When Co6Pd5Mn (No. 65) is calculated with PET-OMat-S (machine-learned potential), the volume per atom is 13.1 Å³/atom.

We ran DFT-LDA on double perovskite WCdBa2O6 (No. 225) and found that its theoretical min. direct gap is 3.248 eV.

We ran PET-MAD-S 1.6 (machine-learned potential) on HfZr3Si8 (Cm) (Imm2 order) and found that its volume per atom is 16.6 Å³/atom.

We ran DFT (PBEsol) on CuCo3Nb2 (No. 166) and found that its single-crystal elastic constant C33 is 412.1 GPa, its single-crystal elastic constant C44 is 90.83 GPa, its VRH Poisson's ratio is 0.303, its longitudinal sound speed in the polycrystalline material is 6.422 km/s, its isotropic aggregate VS is 3.416 km/s and its Debye temperature (elastic) is 489.8 K.

When Sc2FeGa4Sn2 (I4/mmm) (-0.75% biaxial strain in the (001) plane) is calculated with OFR2 (remark: doubtful), the average DOS within approximately ±0.2 eV of the Fermi level is 0.256 states/eV per atom.

When In2Ga2GeO8 (C2/m) (-3% biaxial strain in the (001) plane, other dimensions held) is calculated with PBEsol+D3 (remark: doubtful), the hole eff. mass (directional harmonic avg.) is 5.091 m₀.

When CS2 (No. 194) (at a pressure of 1.5 GPa) is calculated with HSE06+D3(BJ), the theoretical Eg is 0.00 eV.

We ran r2SCAN meta-GGA on BiScPb2O6 (No. 148) (+1.5% [0001] uniaxial strain, lateral dimensions fixed) and found that its CBM effective mass is 0.56 m₀.

We ran DFT (PBEsol) on ordered Ga0.5Al0.5Sb (No. 25) and found that its CBM effective mass is 0.05 m₀.

When ordered ReSSe0.5Te0.5 (No. 6) is calculated with r2SCAN+rVV10, the avg. 1NN shell distance (Re site) is 2.474 Å.

When Sr2AgCuS2F2 (P-4m2) is calculated with r2SCAN meta-GGA, the energy at which optical absorption first reaches 10 per micrometre is 3.604 eV, the optical reflectivity at a wavelength of 589 nm is 17.59 %, the n(589 nm) is 2.438, the k (589 nm) is 0.112, the n(193 nm) is 2.029 and the k (193 nm) is 1.221.

When SbS (P-3m1) (+1% biaxial strain in the (0001) plane) is calculated with PBEsol+D3 (remark: doubtful: it relaxed to a cell whose proportions differ from the given one's by over 8%), the theoretical Eg is 0.00 eV.

Measurements on TiO2 (tetragonal (γ)) find a formation enthalpy of -944 kJ/mol (298 K). When α-PbO2-type TiO2 is calculated with RPA@r2SCAN, the enthalpy of formation is -3.20 eV per atom.

When TiCsSe2 (No. 15) (under biaxial strain of -3% in the (100) plane) is calculated with MGGAC, the highest spin moment of any atom is 0.908 Bohr magnetons.

We ran PBEsol+SOC on GaTi3C (No. 221) (under biaxial strain of +1.5% in the (001) plane) and found that its average DOS within approximately ±0.2 eV of the Fermi level is 0.660 states/eV per atom.

We ran PET-OMAD-S (machine-learned potential) on BiCo2MgO6 (No. 146) (under biaxial strain of -3% in the (0001) plane) and found that its E_strain is 19.97 meV per atom and its mean in-plane stress σ∥ (positive = tensile) is -10.70 GPa.

Experimentally, unstrained Mo3Si (A15, Pm-3n) has a density of 8.9 g/cm³. We ran r2SCAN meta-GGA on Cr3Si-type Mo3Si (ε_[001] = -4.5%, uniaxial) and found that its ρ is 9.191 g/cm^3, its mean nearest-neighbor separation is 2.478 Å, its minimum first-shell distance around Mo is 2.335 Å, its longest Mo–X distance (X = first-shell neighbor) is 2.999 Å and its average strain perpendicular to the loading direction is 1.109 %.

When Ba4Zn6TlSiSn8 (No. 121) is calculated with DFT (PBEsol) (remark: doubtful), the average DOS within approximately ±0.4 eV of the Fermi level is 0.279 states/eV per atom.

We ran MACE-MPA-0 (machine-learned potential) on Sc3MgS (No. 65) and found that its modulus of rigidity (Hill average) is 32.78 GPa, its VRH-averaged elastic modulus E is 84.26 GPa, its VRH Poisson's ratio is 0.285, its longitudinal sound speed in the polycrystalline material is 6.243 km/s, its isotropic aggregate VS is 3.423 km/s and its Debye temperature (elastic) is 401.3 K.

When NiPd8Fe2 (No. 12) is calculated with EAM (force field), the bulk elastic modulus is 191 GPa.

When Sr4Ga2Ge2BiAs (No. 6) (at the lattice parameters of Sr4Al2Ge2BiAs) is calculated with r2SCAN meta-GGA, the average DOS within approximately ±0.2 eV of the Fermi level is 0.247 states/eV per atom.

We ran DFT (PBEsol) on Ag2BaAs2 (No. 139) (+1.6% [001] uniaxial strain, lateral dimensions fixed) and found that its optical reflectivity at a wavelength of 589 nm is 38.47 %, its n(589 nm) is 2.682, its k (589 nm) is 1.970, its n(193 nm) is 1.367 and its k (193 nm) is 1.856.

When Cu3Ni7 (No. 12) is calculated with BEEF-vdW, the enthalpy of formation is 0.03 eV per atom.

When ordered In0.875Al0.125Sb (No. 25) (ε_[001] = -1.5%, uniaxial) is calculated with r2SCAN meta-GGA, the ρ is 6.883 g/cm^3.

We ran DFT (PBEsol) on AgPd2Sb (No. 123) and found that its bulk elastic modulus is 140 GPa.

We ran GFN1-xTB (tight binding) on VTiN2 (No. 166) (under biaxial strain of -1.5% in the (0001) plane) and found that its volume per atom is 8.2 Å³/atom.

When SnVS2Se2 (No. 6) (under biaxial strain of +4.5% in the (100) plane) is calculated with r2SCAN+rVV10, the average DOS within approximately ±0.2 eV of the Fermi level is 0.491 states/eV per atom, the degree of spin polarisation around EF is 51.09 % and the highest spin moment of any atom is 1.296 Bohr magnetons.

We ran DFT (PBEsol) on NaHSe (No. 11) and found that its hole eff. mass (directional harmonic avg.) is 0.566 m₀, its modulus of rigidity (Hill average) is 7.19 GPa, its VRH-averaged elastic modulus E is 19.27 GPa, its VRH Poisson's ratio is 0.340 and its longitudinal sound speed in the polycrystalline material is 3.126 km/s.

When H8P2ClF (No. 216) is calculated with DSH, the theoretical min. direct gap is 7.896 eV.

When IrBa4Se6 (No. 167) is calculated with r2SCAN meta-GGA, the average DOS within approximately ±0.4 eV of the Fermi level is 0.667 states/eV per atom.

Measurements on Al2Mo (phase not stated) find a band gap of 0 eV (metallic, no gap). We ran r2SCAN meta-GGA on Al2Mo (No. 139) and found that its theoretical Eg is 0.00 eV.

As measured, NbO2 (I41/a) has a C44 of 94 GPa (295 K, ultrasonic velocities), a Poisson's ratio of 0.319 (tetragonal, 296 K, Hill average from single-crystal constants, ultrasonic pulse), a longitudinal speed of sound of 7.877 km/s (tetragonal, 298 K, Hill average from single-crystal constants, ultrasonic pulse), a transverse speed of sound of 4.069 km/s (tetragonal, 298 K, Hill average from single-crystal constants, ultrasonic pulse) and a Debye temperature of 597 K (from elastic constants, from low-temperature ultrasonic elastic constants). We ran PET-OMat-S (machine-learned potential) on α-NbO2 (No. 88) and found that its single-crystal elastic constant C44 is 79.99 GPa, its VRH Poisson's ratio is 0.316, its longitudinal sound speed in the polycrystalline material is 7.777 km/s, its isotropic aggregate VS is 4.037 km/s and its Debye temperature (elastic) is 583.3 K.